Simulation summary

Formula, Symmetry, Case, Functional, Remark, Result, lab value
Y8C2BiPb3, "Amm2, orthorhombic", -, DFT (LDA), -, "near-Fermi-level density of states (DOS, window half-width ≈ 0.4 eV) 0.475 states/eV per atom", -
Fe3N2, "I4/mmm, tetragonal", spins antiparallel between neighbouring (110) planes, vdW-DF, -, "near-Fermi-level density of states (DOS, window half-width ≈ 0.4 eV) 1.012 states/eV per atom; maximum site-projected spin moment 2.556 Bohr magnetons", -
spinel CuRh2S4, "Fd-3m, cubic", -, DFT (LDA), "doubtful: the average over energy may be far from the value at the Fermi level itself, and can even change the other way", "near-Fermi-level density of states (DOS, window half-width ≈ 0.4 eV) 0.493 states/eV per atom", -
TiPdGe, "Pnma, orthorhombic", "-1.5% biaxial strain in (100), no Poisson relaxation", DFT-r2SCAN, -, "near-Fermi-level density of states (DOS, window half-width ≈ 0.4 eV) 0.378 states/eV per atom; strain energy 9.487 meV atom⁻¹; half-trace of the in-plane stress tensor (compression negative) -6.553 GPa", -
Hf3Ir4Si4, "Immm, orthorhombic", -, vdW-DF2, -, "near-Fermi-level density of states (DOS, window half-width ≈ 0.4 eV) 0.471 states/eV per atom", -
Co2Cu3NiAl6, "Pm, monoclinic", -, DFT-PBEsol, -, "near-Fermi-level density of states (DOS, window half-width ≈ 0.4 eV) 0.392 states/eV per atom", -
SnPtNi6, P4/mmm, -, DFT-PBEsol, -, "near-Fermi-level density of states (DOS, window half-width ≈ 0.4 eV) 1.243 states/eV per atom; near-E_F spin polarization -26.92 %; maximum site-projected spin moment 0.667 Bohr magnetons", -
TiCoSi, Pnma, -1.6% biaxial strain in the (001) plane, DFT-PBEsol, -, "near-Fermi-level density of states (DOS, window half-width ≈ 0.4 eV) 0.767 states/eV per atom; strain energy 6.947 meV atom⁻¹; half-trace of the in-plane stress tensor (compression negative) -5.366 GPa", -
PtMn, "P4/mmm, tetragonal", +1% isotropic strain within the (100) plane, DFT-r2SCAN, "doubtful: the run may have ended in a false, metastable or unconverged electronic or spin state", "near-Fermi-level density of states (DOS, window half-width ≈ 0.4 eV) 0.343 states/eV per atom", -
TiCrB4, "P6/mmm, hexagonal", -, r²SCAN+SOC, -, "near-Fermi-level density of states (DOS, window half-width ≈ 0.4 eV) 0.441 states/eV per atom", -
orthorhombic MnCoSi, -, +3% isotropic strain within the (001) plane, AM05+SOC, -, "near-Fermi-level density of states (DOS, window half-width ≈ 0.4 eV) 0.689 states/eV per atom; maximum site-projected spin moment 2.880 Bohr magnetons; maximum absolute m_orb over all atomic sites 0.029 Bohr magnetons", "unstrained MnCoSi (Pnma): ordered moment 2.2 μB (powder, for Mn, neutron diffraction)"
Cr2MoVN4, P-6m2, P-6m2 order with 9% unlike pairs, DFT-r2SCAN, -, "near-Fermi-level density of states (DOS, window half-width ≈ 0.4 eV) 0.557 states/eV per atom; total energy with respect to the P-6m2 configuration with 18% unlike-atom pairs 35.95 meV atom⁻¹", -
Ba2SrFe3O9, "P-3m1, trigonal", -, DFT-HSE06, -, "near-Fermi-level density of states (DOS, window half-width ≈ 0.4 eV) 0.091 states/eV per atom; near-E_F spin polarization 96.16 %; maximum site-projected spin moment 3.713 Bohr magnetons", -
Ti5Co6Cu, "Immm, orthorhombic", uniaxial strain ∥ [001]: -1.5%, DFT-HSE06, -, "near-Fermi-level density of states (DOS, window half-width ≈ 0.4 eV) 0.384 states/eV per atom; strain energy 2.069 meV atom⁻¹; σ_uniaxial (tensile > 0) -3.501 GPa", -
MnGeSe4, "C2/m, monoclinic", spins antiparallel between neighbouring (110) planes, DFT (LDA), -, "near-Fermi-level density of states (DOS, window half-width ≈ 0.4 eV) 0.485 states/eV per atom; maximum site-projected spin moment 3.123 Bohr magnetons", -
Mn3Pt, P-4m2, +1.5% biaxial strain in the (100) plane, MS-B86bl, -, "near-Fermi-level density of states (DOS, window half-width ≈ 0.4 eV) 0.696 states/eV per atom; maximum site-projected spin moment 3.367 Bohr magnetons", "unstrained Mn3Pt (phase not stated): ordered moment 3 μB (for Mn, triangular structure, neutron diffraction)"